Calculated properties

- Mo2Ni7 (C2/m): EAM (force field) (remark: doubtful: it relaxed to a cell whose proportions differ from the given one's by over 8%) Hill shear modulus 60.79 GPa, Hill Young's modulus EH 160.7 GPa, VRH Poisson's ratio 0.322, longitudinal acoustic velocity (polycrystalline average) 5.038 km/s, transverse elastic wave velocity in the polycrystal 2.582 km/s, ΘD (elastic) 374.1 K
- TaNbAgCo3 (R3m): DFT (r2SCAN) (remark: doubtful: the cells may be in different spin or electronic states, so their differences needn't come from the stated change) DOS within ~0.2 eV of EF 1.078 states/eV per atom
- TlFeSe2 (C2/m), -1% uniaxial strain along [010]: DFT (r2SCAN) (remark: not the ground state; doubtful) first-shell Tl bond distance (max.) 3.432 angstrom, mean transverse normal strain 0.319 %
- La5V2O12 (C2/m), spins ferromagnetic: mBEEF net magnetization 0.05 Bohr magnetons per atom
- Fe2NiSn3 (Cmmm): PET-OMat-S (machine-learned potential) Hill shear modulus 46.67 GPa, Hill Young's modulus EH 120.8 GPa, VRH Poisson's ratio 0.294, longitudinal acoustic velocity (polycrystalline average) 4.413 km/s, transverse elastic wave velocity in the polycrystal 2.384 km/s, ΘD (elastic) 303.7 K
- NbTi2Te6 (C2/m): SevenNet-l3i5 (machine-learned potential) (remark: doubtful: it includes the strain energy of another functional's geometry) formation energy from the elements -0.62 eV/atom
- rhombohedral S (R-3), at 1.5 GPa: r²SCAN+D3(BJ) lowest q = 0 optical phonon frequency ν_opt (minus sign if imaginary) 110.8 1/cm
- CO2 (Pbcn): HSE06+D3 calculated band gap 8.33 eV
- Pb3CdTe4 (R-3m): r²SCAN+rVV10 ΘD (elastic) 162.9 K
- LaZnSb (P6_3/mmc): hybrid DFT (HSE06) DOS within ~0.4 eV of EF 0.337 states/eV per atom
- Nb8Ni3Pt (C2/m): HISS+SOC calculated band gap 0.00 eV
- Al4Ta3NbO16 (C2): DFT-PBEsol hole effective mass (harmonic mean over directions) 1.811 m0
- C10H4Cl5NO2S (P-1): HSE06+D3(BJ) (remark: doubtful) hole effective mass (harmonic mean over directions) 3.358 m0
- ScAuAg (P4/mmm): DFT (r2SCAN) bulk elastic modulus 115 GPa
- MoNbCN (C2/m): hybrid DFT (HSE06) calculated band gap 0.00 eV
- C10H6O2 (P-1): rVV10 electron effective mass m* 1.78 m0
- MgHf2B6 (P6/mmm): DFT (r2SCAN) V/N 9.8 Å³/atom
- Zr2RuGe2 (P4/mbm), +1% uniaxial strain along [110], other dimensions held: HSEsol DOS within ~0.2 eV of EF 0.234 states/eV per atom, total energy per atom referenced to zero strain 1.832 meV per atom, applied uniaxial stress (σ > 0 for tension) 3.436 GPa
- NaNbSe2 (P-6m2): MGGAC calculated direct band gap 1.326 eV
- Ge5Se6 (R-3m): r²SCAN+rVV10 formation energy from the elements -0.19 eV/atom
- Sr2PtAl (R3m), +1.2% biaxial strain in the (0001) plane: mBEEF DOS within ~0.2 eV of EF 0.810 states/eV per atom, Fermi velocity averaged over the Fermi surface 4.384 10⁵ m/s, total energy per atom referenced to zero strain 2.123 meV per atom, half-trace of the in-plane stress tensor (compression negative) 0.858 GPa
- InAlP2 (P3m1), on the lattice of InAlAs2: GW (G0W0@HSE06) calculated band gap 2.02 eV [observed: Al0.5In0.5P (alloy, F-43m): smallest direct gap = 2.69 eV (film, 5 K)]
- TlFeCl6 (R-3), spins 120° spiral: LDA+U maximum site-projected spin moment 3.914 μ_B, energy referenced to the calculation started from parallel spins -13.57 meV per Fe atom
- Mo12IrPt3 (Fm-3): SevenNet-0 (machine-learned potential) (remark: without LO-TO splitting) highest-frequency Γ mode without LO–TO splitting 224 1/cm